DFT results

MAX-phase InZr2N, +0.75% biaxial strain parallel to (0001) / WC / density of states within about 0.2 eV of the Fermi level 0.429 states/eV per atom
tetragonal TiSnGe2Te2 (space group P4mm), -1.2% strain applied along the [001] axis / LDA / density of states within about 0.2 eV of the Fermi level 0.439 states/eV per atom / energy relative to the unstrained cell 0.757 meV/atom / uniaxial stress, positive in tension -1.004 GPa
orthorhombic Au3Pt (space group Pmm2) / PBEsol / density of states within about 0.2 eV of the Fermi level 0.432 states/eV per atom / mean Fermi velocity 7.433 10⁵ m/s / Drude plasma energy (mean over directions) 6.591 eV / resistivity times mean free path, ρλ (mean over directions) 9.439 10⁻¹⁶ Ω m²
tetragonal LaCaSe2 (space group P4/mmm) / PBEsol / density of states within about 0.2 eV of the Fermi level 0.337 states/eV per atom / mean Fermi velocity 6.928 10⁵ m/s / shear modulus (Hill average) 35.76 GPa / Young's modulus (Hill average) 90.66 GPa / elastic constant C11 110.6 GPa / elastic constant C12 69.28 GPa
Y2MnCo2 (space group Immm) / PBEsol+SOC / density of states within about 0.2 eV of the Fermi level 1.123 states/eV per atom / largest spin moment on one atom 2.434 μB / largest orbital moment on one atom, in size 0.013 μB
tetragonal BiEr2N2 (space group I4/mmm) / r2SCAN / density of states within about 0.2 eV of the Fermi level 0.597 states/eV per atom / spin polarisation near the Fermi level -2.46 % / largest spin moment on one atom 2.954 μB
tetragonal CuIrTi (space group I4mm), cell parameters taken from TiNiCu / r2SCAN-L / density of states within about 0.2 eV of the Fermi level 0.289 states/eV per atom / mean Fermi velocity 2.948 10⁵ m/s
orthorhombic AlLu2Si2 (space group Immm) / HSE06 / density of states within about 0.2 eV of the Fermi level 0.370 states/eV per atom
orthorhombic Al3CuTiPt (space group Pmm2) / r2SCAN / density of states within about 0.2 eV of the Fermi level 0.458 states/eV per atom / Drude plasma energy (mean over directions) 3.635 eV / resistivity times mean free path, ρλ (mean over directions) 16.88 10⁻¹⁶ Ω m²
orthorhombic ordered Hf0.5Ti0.5Ge2 (space group Amm2), -2.4% biaxial strain parallel to (001) / HSE06 / density of states within about 0.2 eV of the Fermi level 0.257 states/eV per atom / energy relative to the unstrained cell 17.15 meV/atom / mean in-plane stress, positive in tension -7.112 GPa
Cr3PtN (space group Pm-3m) / PBEsol (remark: not the ground state; doubtful) / density of states within about 0.2 eV of the Fermi level 1.446 states/eV per atom
tetragonal ZnRh2Nb (space group P4/mmm), cell parameters taken from MoRh2Zn / LDA (VWN) / density of states within about 0.2 eV of the Fermi level 0.705 states/eV per atom / mean Fermi velocity 5.581 10⁵ m/s
cubic Al2FeMn (space group Fm-3m) / HSE12s / density of states within about 0.2 eV of the Fermi level 0.254 states/eV per atom / spin polarisation near the Fermi level -41.79 % / largest spin moment on one atom 4.147 μB
monoclinic Lu3YSb2Se2 (space group Cm), cell parameters taken from YLu3Sb2Te2 / optPBE-vdW / density of states within about 0.2 eV of the Fermi level 0.460 states/eV per atom
tetragonal Ni2LaP2 (space group I4/mmm), +2% (001) biaxial strain, out-of-plane dimension fixed / r2SCAN+SOC / density of states within about 0.2 eV of the Fermi level 0.417 states/eV per atom / energy relative to the unstrained cell 11.92 meV/atom / mean in-plane stress, positive in tension 5.830 GPa
hexagonal platinum (Pt) (space group P6_3/mmc) / LDA / density of states within about 0.2 eV of the Fermi level 1.776 states/eV per atom / mean Fermi velocity 3.354 10⁵ m/s / Drude plasma energy (mean over directions) 6.860 eV / Drude plasma energy (in the basal plane) 7.666 eV / Drude plasma energy (along c) 4.864 eV / resistivity times mean free path, ρλ (mean over directions) 4.574 10⁻¹⁶ Ω m² [lab value: Pt (Fm-3m): plasma energy 6.6 eV (300 K, infrared Drude fit), plasma energy 5.15 eV (Drude fit by eye to infrared optical constants)]
hexagonal GaSc3N (space group P6_3/mmc) / r2SCAN+D3(BJ) / density of states within about 0.2 eV of the Fermi level 0.868 states/eV per atom
cubic Zr3HfC (space group Pm-3m) / PBEsol / density of states within about 0.2 eV of the Fermi level 1.113 states/eV per atom / shear modulus (Hill average) 63.67 GPa / Young's modulus (Hill average) 165.6 GPa / elastic constant C11 225.5 GPa / elastic constant C12 94.61 GPa / elastic constant C44 62.50 GPa
ScZn2Si (space group P4/mmm) / PBEsol / density of states within about 0.2 eV of the Fermi level 0.265 states/eV per atom / mean Fermi velocity 8.404 10⁵ m/s / shear modulus (Hill average) 70.65 GPa / Young's modulus (Hill average) 171.4 GPa / elastic constant C11 191.9 GPa / elastic constant C12 71.21 GPa
orthorhombic ordered Ta1.5Nb0.5Ni (space group Fmm2) / LDA / density of states within about 0.2 eV of the Fermi level 1.055 states/eV per atom
tetragonal CuLiBa2 (space group P4/mmm) / r2SCAN / density of states within about 0.2 eV of the Fermi level 0.923 states/eV per atom / Drude plasma energy (mean over directions) 3.430 eV / Drude plasma energy (in the basal plane) 3.561 eV / Drude plasma energy (along c) 3.153 eV / resistivity times mean free path, ρλ (mean over directions) 18.15 10⁻¹⁶ Ω m² / resistivity times mean free path, ρλ (in the basal plane) 16.38 10⁻¹⁶ Ω m²
tetragonal AlCdBa (space group I4/mmm), cell parameters taken from BaMgAl / WC / density of states within about 0.2 eV of the Fermi level 0.658 states/eV per atom
tetragonal CoSrSi6 (space group P4/mmm) / LDA / density of states within about 0.2 eV of the Fermi level 0.280 states/eV per atom
1T-palladium ditelluride, -1% strain applied along the [11-20] axis / rev-vdW-DF2 / density of states within about 0.2 eV of the Fermi level 0.514 states/eV per atom / mean Fermi velocity 6.291 10⁵ m/s / energy relative to the unstrained cell 0.601 meV/atom / uniaxial stress, positive in tension -0.746 GPa
tetragonal InCu2Ca (space group P4/mmm) / AM05 / density of states within about 0.2 eV of the Fermi level 0.406 states/eV per atom / mean Fermi velocity 7.423 10⁵ m/s
monoclinic Na2Te5 (space group C2/m) / PBEsol / density of states within about 0.2 eV of the Fermi level 0.147 states/eV per atom
tetragonal PbGeTe4 (space group I422), -0.5% biaxial strain parallel to (001) / OFR2 / density of states within about 0.2 eV of the Fermi level 0.178 states/eV per atom / energy relative to the unstrained cell 0.523 meV/atom / mean in-plane stress, positive in tension -0.466 GPa
orthorhombic GaNi2Y2 (space group Immm) / HSE06 / density of states within about 0.2 eV of the Fermi level 0.437 states/eV per atom
2H-tantalum diselenide (space group P6_3/mmc), -0.8% strain applied along the [1-100] axis / SCAN / density of states within about 0.2 eV of the Fermi level 0.781 states/eV per atom
FeRh3Al2 (space group P4/mmm) / PBEsol / density of states within about 0.2 eV of the Fermi level 0.517 states/eV per atom / spin polarisation near the Fermi level -64.69 % / shear modulus (Hill average) 101.9 GPa / Young's modulus (Hill average) 264.2 GPa / elastic constant C11 314.6 GPa / elastic constant C12 158.1 GPa
monoclinic diiron boride (Fe2B) (space group C2/m) / AM05 / density of states within about 0.2 eV of the Fermi level 0.720 states/eV per atom / spin polarisation near the Fermi level -33.35 % / largest spin moment on one atom 1.983 μB [lab value: Fe2B (tetragonal CuAl2-type, I4/mcm): ordered moment 1.9 μB (for Fe)]
Mo2Zn (space group P-3m1), on the lattice of Mo2Al / PBEsol / density of states within about 0.2 eV of the Fermi level 0.372 states/eV per atom / mean Fermi velocity 5.928 10⁵ m/s / Drude plasma energy (mean over directions) 5.095 eV / Drude plasma energy (in the basal plane) 5.352 eV / resistivity times mean free path, ρλ (mean over directions) 12.76 10⁻¹⁶ Ω m² / resistivity times mean free path, ρλ (in the basal plane) 11.62 10⁻¹⁶ Ω m²